demicheleite-(Br) (bismuth sulfide bromide), Cd_Bi, 1 of 8 replaced / PBE+D3(BJ) / M_tot per cell 0.994 Bohr magnetons / largest local magnetic moment (spin contribution) 0.353 Bohr magnetons
Ga4TeSe2S (P3m1), Te_Se^× (site 1 of 2), supercell size: 32 atoms / HSE06@PBE / calculated maximum bandgap in the neighbourhood of the Fermi energy 1.086 eV / calculated highest occupied to lowest unoccupied eigenvalue gap 1.086 eV
GeSi3C3Sn (P3m1), Pb_Ge, 1 of 4 replaced / RPBE / average DOS within approximately ±0.4 eV of the Fermi level 0.188 states/eV per atom
TlInSe2 (I4/mcm) / DFT (LDA) / volume 25.8 Å³ per atom; vs measured: volume 27.77 Å³/atom (diffraction)
φ-AgIn2 (I4/mcm), (101) surface, 11.1 Å film / PW91 (remark: doubtful: it includes the strain energy of another functional's geometry) / surface formation energy 0.44 J/m^2
BaSi2 (barium disilicide) (P6/mmm), (11-20) face, film thickness 4.1 Å / r2SCAN+SOC (remark: doubtful: it includes the strain energy of another functional's geometry) / surface formation energy 0.55 J/m^2
TlI (Fm-3m), (001) surface, 3.6 Å film / hybrid DFT (HSE06) / electron affinity 2.30 eV; vs measured: TlI (Cmcm): electron affinity 3 eV (p-type)
ZnGeO3 (zinc metagermanate) (C2/m) / DFT (PBEsol) / average ε_∞ 4.392 / directionally averaged long-wavelength refractive index 2.096